Simulation summary

ordered Sn0.125Si0.375Ge0.5 (space group P3m1), +0.5% biaxial strain in the (11-20) plane
functional: DFT-PBEsol
lattice constant a: 4.023 Å
lattice constant c: 13.27 Å
density: 4.424 g/cm³
mean distance to the nearest neighbour: 2.434 Å
shortest distance from Sn to its first shell of neighbours: 2.524 Å
longest distance from Sn to its first shell of neighbours: 2.593 Å

calcium tungsten oxide (space group I41/a), -1% biaxial strain in the (001) plane
functional: DFT-PBE
lattice constant a: 5.261 Å
lattice constant c: 11.62 Å
density: 5.948 g/cm³
mean distance to the nearest neighbour: 1.919 Å
shortest distance from Ca to its first shell of neighbours: 2.475 Å
longest distance from Ca to its first shell of neighbours: 2.477 Å
measured: unstrained CaWO4 (scheelite, I41/a): a = 5.25, c = 11.39 Å; unstrained CaWO4 (tetragonal, I41/a): density = 6.12 g/cm³ (293 K, X-ray density)

HfW2MoN4 (space group P-6m2)
functional: DFT-PBEsol
lattice constant a: 2.873 Å
lattice constant c: 11.55 Å
density: 14.04 g/cm³
mean distance to the nearest neighbour: 2.170 Å
shortest distance from Hf to its first shell of neighbours: 2.266 Å
longest distance from Hf to its first shell of neighbours: 2.266 Å

Ru2PS (space group Pmm2)
functional: DFT (LDA)
lattice constant a: 2.878 Å
lattice constant b: 3.108 Å
lattice constant c: 6.215 Å
density: 7.920 g/cm³
mean distance to the nearest neighbour: 2.347 Å

cobalt nickel oxide (CoNiO2) (space group R-3m), -1.2% biaxial strain in the (0001) plane
functional: DFT-PBE
lattice constant a: 2.877 Å
lattice constant c: 15.35 Å
density: 6.775 g/cm³
mean distance to the nearest neighbour: 2.089 Å
shortest distance from Co to its first shell of neighbours: 2.112 Å
longest distance from Co to its first shell of neighbours: 2.112 Å

Ga2Al4As3Sb3 (space group Cm)
functional: DFT-PBEsol
lattice constant a: 18.14 Å
lattice constant b: 4.187 Å
lattice constant c: 8.385 Å
density: 4.489 g/cm³
mean distance to the nearest neighbour: 2.507 Å
β of the conventional cell: 103.3 °

K3Cl2Br (space group P-3m1), +2% biaxial strain in the (0001) plane
functional: DFT-PBE
lattice constant a: 5.556 Å
lattice constant c: 6.696 Å
density: 2.487 g/cm³
mean distance to the nearest neighbour: 3.285 Å
shortest distance from Br to its first shell of neighbours: 3.348 Å
longest distance from Br to its first shell of neighbours: 3.419 Å

Mg4CdZnAs4 (space group Pm), -0.5% biaxial strain in the (100) plane
functional: DFT-PBEsol
lattice constant a: 6.694 Å
lattice constant b: 4.212 Å
lattice constant c: 7.258 Å
density: 4.664 g/cm³
mean distance to the nearest neighbour: 2.627 Å
shortest distance from Cd to its first shell of neighbours: 2.666 Å

tantalum titanium silicide (TaTi3Si4) (space group Pmmm)
functional: DFT-PBEsol
lattice constant a: 3.559 Å
lattice constant b: 4.321 Å
lattice constant c: 7.561 Å
density: 6.239 g/cm³
mean distance to the nearest neighbour: 2.588 Å

iron nickel boride (FeNiB2) (space group Amm2), -2% uniaxial strain along [010]
functional: DFT-PBEsol
lattice constant a: 3.022 Å
lattice constant b: 2.795 Å
lattice constant c: 7.278 Å
density: 7.355 g/cm³
mean distance to the nearest neighbour: 1.957 Å
shortest distance from Ni to its first shell of neighbours: 2.067 Å

intermetallic Nb5FeSn2 (space group I4/mcm)
functional: DFT-PBE
lattice constant a: 10.78 Å
lattice constant c: 5.055 Å

zinc germanium nitride (space group P-6m2)
functional: rev-vdW-DF2
lattice constant a: 3.261 Å
lattice constant c: 5.710 Å
density: 5.241 g/cm³
mean distance to the nearest neighbour: 1.883 Å

silicon dioxide (space group C2/c), +0.8% uniaxial strain along [001]
functional: DFT-PBEsol
lattice constant a: 8.864 Å
lattice constant b: 4.968 Å
lattice constant c: 8.954 Å
density: 2.183 g/cm³
mean distance to the nearest neighbour: 1.616 Å
shortest distance from Si to its first shell of neighbours: 1.611 Å
measured: unstrained SiO2 (amorphous, fused quartz): density = 2200 kg/m³, or 2.2 g/cm³ (298 K)

LiCaN (space group Pnma), -2% biaxial strain in the (001) plane
functional: DFT-PBEsol
lattice constant a: 8.245 Å
lattice constant b: 3.557 Å
lattice constant c: 5.570 Å
density: 2.481 g/cm³
mean distance to the nearest neighbour: 2.152 Å
shortest distance from Li to its first shell of neighbours: 2.028 Å
measured: LiCaN (Pnma): a = 8.471, b = 3.676, c = 5.537 Å (single crystal, single-crystal diffraction, on the paper's own axes)

Ruddlesden-Popper Sr2HfO4 (space group I4/mmm)
functional: DFT-PBE
lattice constant a: 4.115 Å
lattice constant c: 12.83 Å
density: 6.388 g/cm³
mean distance to the nearest neighbour: 2.173 Å
shortest distance from O to its first shell of neighbours: 2.057 Å
longest distance from O to its first shell of neighbours: 2.103 Å

CuPt-ordered GaAs0.5Sb0.5 (space group R3m), -3% uniaxial strain along [0001]
functional: DFT (r2SCAN)
lattice constant a: 4.204 Å
lattice constant c: 19.87 Å
density: 5.506 g/cm³
mean distance to the nearest neighbour: 2.488 Å
shortest distance from As to its first shell of neighbours: 2.420 Å
longest distance from As to its first shell of neighbours: 2.526 Å

InGa2N3 (space group P63mc), -0.5% biaxial strain in the (0001) plane
functional: DFT-PBE
lattice constant a: 3.319 Å
lattice constant c: 16.45 Å
density: 6.272 g/cm³
mean distance to the nearest neighbour: 1.991 Å
shortest distance from N to its first shell of neighbours: 1.943 Å
longest distance from N to its first shell of neighbours: 2.195 Å

divanadium pentasulfide (space group I4/mmm), at 1.5 GPa
functional: DFT-PBE
lattice constant a: 6.113 Å
lattice constant c: 10.65 Å
density: 2.187 g/cm³
mean distance to the nearest neighbour: 2.185 Å
shortest distance from V to another atom: 2.130 Å
measured: V2S5 (phase not stated) at ambient pressure: density = 3 g/cm³ (288 to 298 K)

Ag3In3Bi2 (space group Pm), +1% biaxial strain in the (001) plane
functional: DFT (r2SCAN)
lattice constant a: 5.718 Å
lattice constant b: 4.599 Å
lattice constant c: 7.786 Å
density: 9.047 g/cm³
mean distance to the nearest neighbour: 2.915 Å
shortest distance from Ag to its first shell of neighbours: 2.855 Å

yttrium lutetium oxide (YLuO3) (space group P-3m1), -0.5% biaxial strain in the (0001) plane
functional: DFT-PBEsol
lattice constant a: 3.566 Å
lattice constant c: 11.48 Å
density: 8.191 g/cm³
mean distance to the nearest neighbour: 2.219 Å
shortest distance from Lu to its first shell of neighbours: 2.136 Å
longest distance from Lu to its first shell of neighbours: 2.486 Å

sodium silver nickel oxide (Na13AgNi2O9) (space group P3)
functional: PBE+U
lattice constant a: 6.658 Å
lattice constant c: 9.440 Å

SnAsSe3, sheet
functional: DFT-PBEsol
lattice constant a: 6.846 Å
mean distance to the nearest neighbour: 2.487 Å
height between the outermost atoms: 3.523 Å
shortest distance from Se to its first shell of neighbours: 2.383 Å
longest distance from Se to its first shell of neighbours: 2.383 Å

magnesium silver cobalt fluoride (MgAg2CoF7) (space group Ima2)
functional: PBE+U
lattice constant a: 10.47 Å
lattice constant b: 7.654 Å
lattice constant c: 7.374 Å

FeO (space group I-4m2), at 1.5 GPa
functional: DFT (LDA)
remark: doubtful
lattice constant a: 3.095 Å
lattice constant c: 4.207 Å
change in volume: -1.199 %

CdI2-type hafnium disulphide
functional: PBE+D3(BJ)
lattice constant a: 3.605 Å
lattice constant c: 5.746 Å
density: 6.229 g/cm³
mean distance to the nearest neighbour: 2.541 Å
shortest distance from S to its first shell of neighbours: 2.541 Å
longest distance from S to its first shell of neighbours: 2.541 Å
measured: a = 3.635, c = 5.837 Å (octahedral coordination), density = 6.03 g/cm³ (hexagonal, theoretical density)

potassium lithium tantalum oxide (KLiTa2O6) (space group R3), +1.2% biaxial strain in the (0001) plane
functional: DFT-PBE
lattice constant a: 5.701 Å
lattice constant c: 13.96 Å
density: 6.385 g/cm³
mean distance to the nearest neighbour: 2.029 Å
shortest distance from K to its first shell of neighbours: 2.758 Å
longest distance from K to its first shell of neighbours: 2.945 Å

caesium dichloroiodide (space group R-3m)
functional: DFT (LDA)
lattice constant a: 6.017 Å
lattice constant c: 12.03 Å
density: 4.370 g/cm³
mean distance to the nearest neighbour: 2.766 Å
measured: a = 6.326, c = 12.212 Å (diffraction), density = 3.86 g/cm³

Cu2GaAlO4 (space group P-3m1)
functional: DFT-PBE
lattice constant a: 2.948 Å
lattice constant c: 11.48 Å
density: 5.529 g/cm³
mean distance to the nearest neighbour: 1.898 Å
shortest distance from Cu to its first shell of neighbours: 1.871 Å
longest distance from Cu to its first shell of neighbours: 1.876 Å

CsHgAs3O6 (space group R3), +1% biaxial strain in the (0001) plane
functional: DFT (r2SCAN)
lattice constant a: 9.900 Å
lattice constant c: 7.936 Å
density: 4.839 g/cm³
mean distance to the nearest neighbour: 1.906 Å
shortest distance from O to its first shell of neighbours: 1.683 Å
longest distance from O to its first shell of neighbours: 1.824 Å

ordered Hf0.25Zr0.75O2 (space group Amm2)
functional: DFT (r2SCAN)
lattice constant a: 3.594 Å
lattice constant b: 7.183 Å
lattice constant c: 10.43 Å
density: 7.159 g/cm³
mean distance to the nearest neighbour: 2.068 Å
shortest distance from Zr to its first shell of neighbours: 2.071 Å

TiTaNbC3 (space group P-3m1)
functional: DFT-PBEsol
lattice constant a: 3.114 Å
lattice constant c: 15.21 Å
density: 9.299 g/cm³
mean distance to the nearest neighbour: 2.191 Å
shortest distance from Ti to its first shell of neighbours: 2.167 Å
longest distance from Ti to its first shell of neighbours: 2.190 Å

Al7N2P3As2 (space group Imm2), +2% uniaxial strain along [001]
functional: DFT-PBEsol
lattice constant a: 3.691 Å
lattice constant b: 3.693 Å
lattice constant c: 36.21 Å
density: 3.093 g/cm³
mean distance to the nearest neighbour: 2.214 Å
shortest distance from N to its first shell of neighbours: 2.024 Å